DFT results

[r2SCAN] Ti2SSe3, two-dimensional crystal: electron work function = 5.48 eV
[r2SCAN] FeCSi [C2/m], spin-unpolarized: lattice parameter a = 7.126 angstrom, b-axis lattice constant = 2.995 angstrom, c = 5.538 angstrom, ρ_calc = 5.640 g/cc, average distance from each atom to its closest neighbor = 1.873 angstrom
[optB88-vdW] NiTi2S4 [C2/m], under 2 GPa: calculated VBM–CBM gap = 0.00 eV
[PBEsol+SOC] ScFeC2 [Amm2]: D(E) averaged from about 0.2 eV below to about 0.2 eV above EF = 0.558 states/eV per atom, maximum local spin moment = 0.825 μB, highest atom-resolved orbital moment mL in absolute value = 0.024 μB
[r2SCAN] In2HfBr2I4 [C2/m]: mh* (harmonic average over directions) = 0.748 m₀
[EAM (force field)] Co3Ag4Cu [P2/m]: V/N = 14.4 Å3/atom
[PET-OMat-S (machine-learned potential)] In5GaAl2Sb8 [Cm] (remark: doubtful: it relaxed to a cell whose proportions differ from the given one's by over 8%): formation energy from the elements = 0.02 eV per atom
[r2SCAN] BaAl4 [I4/mmm], (001) biaxial strain, ε = +0.75%: lattice parameter a = 4.593 angstrom, c = 11.28 angstrom, ρ_calc = 3.421 g/cc, average distance from each atom to its closest neighbor = 2.875 angstrom, d_min(Ba–first shell) = 3.518 angstrom, first-shell Ba bond distance (max.) = 3.637 angstrom; vs observed: unstrained BaAl4 (tetragonal, I4/mmm): a = 4.539, c = 11.17 Å; unstrained BaAl4 (I4/mmm): density 3.54 g/cm³ (X-ray density)
[rVV10] C8H6S2 [P21/c], [001], [010] shear strain component = +2.4%: frequency of the lowest Γ-point optical mode (negative values denote imaginary frequencies) = 35.29 cm-1
[MACE-MPA-0 (machine-learned potential)] Ge2Si3 [Imma], -1% biaxial strain in the (010) plane: elastic strain energy = 2.254 meV per atom, average in-plane normal stress (+ tensile, − compressive) = -1.706 GPa
[CHGNet 0.3.0+D3(BJ) (machine-learned potential)] C6H15Cl3CuN2O [Pna21], under 1.5 GPa: V/N = 8.5 Å3/atom; vs observed: C6H15Cl3CuN2O (Pna21) at ambient pressure: volume 9.76 Å³/atom (93 K, diffraction)
[EAM (force field)] Ni2Ag2Cu3Al3 [Cm]: V/N = 15.1 Å3/atom